First-principles data

| crystal | symmetry | case | theory | remark | result | experimental value |
|---|---|---|---|---|---|---|
| Na₂Ga₂OSe₃ | C2 | under uniaxial strain of +1% in the [010] direction | DFT-PBEsol | - | volume 22 Å³/atom | - |
| CuC₄N₂H₄Cl₂ | C2/m | at 1.5 GPa | r2SCAN+D4 | - | magnetic moment 0.1 μB/atom | - |
| ScTi2Si2 | P4/mbm | - | DFT-HSE06 | - | ΔHf -0.7 eV per atom | - |
| Au₃Zn | Pm-3m | - | DFT-HSE06 | without LO-TO splitting | highest Γ-point phonon frequency 144 1/cm | - |
| iron diantimonide | I4/mcm | - | PBEsol+DMFT | - | max. long-lived d moment (PM state) 1.880 μ_B; highest instantaneous on-site magnetic moment of the d electrons 2.357 μ_B; quasiparticle mass enhancement 4.553 | - |
| NbWSe₄ | P2/m | using the NbWS₄ cell parameters | rVV10 | - | lowest zone-center optical phonon frequency (negative if imaginary) -33.05 1/cm | - |
| In₂Sc₂AlN₅ | R3m | using the Y₂Sc₂AlN₅ cell parameters | r2SCAN+rVV10 | - | calculated lowest direct band-gap energy E_dir 1.828 eV | - |
| ZnIn2SnN4 | I-4 | - | AM05 | doubtful: it includes the strain energy of another functional's geometry | ΔHf 0.0 eV per atom | - |
| PdAu2Sn4 | R-3m | +3% uniaxial strain along [0001] | DFT-HSE06 | - | electronic density of states near the Fermi level (within about 0.2 eV) 0.366 states/eV per atom; strain energy 4.805 meV atom⁻¹; σ (uniaxial, tension positive) 1.999 GPa | - |
| metallic lithium | Im-3m | - | rev-vdW-DF2 | - | volume 20 Å³/atom | volume 21.61 Å³/atom (293 K, diffraction) |
| V3W5 | Im-3m | -1.5% biaxial strain in the (110) plane | DFT-PBEsol | - | volume 14 Å³/atom | - |
| fluorite-type CoSi2 | Fm-3m | +3% biaxial strain in the (110) plane, other dimensions held | DFT-PBEsol | - | resistivity ρ at 300 K 12 μΩ-cm | unstrained CoSi2 (fluorite, Fm-3m): resistivity 15 μΩ cm (298 K, approximate) |
| thortveitite-type lutetium pyrosilicate | - | at 12 GPa | r2SCAN+rVV10 | - | calculated band gap Eg 5.3 eV | Lu2Si2O7 (C2/m) at ambient pressure: optical gap 7.15 eV (10 K, exciton peak in synchrotron VUV luminescence excitation) |
| MgHgTe₂ | Pmn2₁ | - | TASK | - | electron effective mass 0.18 m_0 | - |
| BaLiSi | P63/mmc | - | DFT (LDA) | - | electronic density of states near the Fermi level (within about 0.2 eV) 1.515 states/eV per atom | - |
| MgZrCo₄ | F-43m | - | MACE-MPA-0 (machine-learned potential) | - | ΔHf -0.2 eV per atom | - |
| Sr2ScO3Cl | P4/nmm | +3% uniaxial strain along [110], other dimensions held | HSE06+BSE | - | real part of the complex refractive index at 589 nm with excitonic effects 2.016 | - |
| KTlO₂ | P-3m1 | - | DFT (LDA) | - | ΔHf -1.4 eV per atom | - |
| Ta₅Nb₃Pt₂ | Amm2 | - | PET-MAD-S 1.6 (machine-learned potential) | - | ΔHf -0.2 eV per atom | - |
| silicon dioxide | C2 | (010) in-plane biaxial strain of -0.8% | GW (G0W0 from HSE06) | - | calculated lowest direct band-gap energy E_dir 9.262 eV | unstrained SiO2 (P42/mnm): optical gap 8.75 eV (single crystal, 290 K, optical absorption threshold) |
| MoCo₂ | Fd-3m | - | DFT-HSE06 | - | magnetic moment 1.5 μB/atom | - |
| LuSc₂InGaN₅ | Imm2 | - | SevenNet-0+D3(BJ) (machine-learned potential) | - | Debye temperature from elastic constants 526.9 K | - |
| Ti₂N₂O | C2/m | - | r2SCANh | - | volume 11 Å³/atom | - |
| LiAg₃TiSe₄ | P-43m | - | DFT-PBEsol | - | ΔHf -0.6 eV per atom | - |